DFT results

Calculations on 2H-tantalum diselenide (-2% [11-20] uniaxial strain) with rVV10 yield a V/N of 22.8 Å^3/atom. In experiments on unstrained TaSe2 (P63/mmc), the volume is 21.58 Å³/atom (diffraction).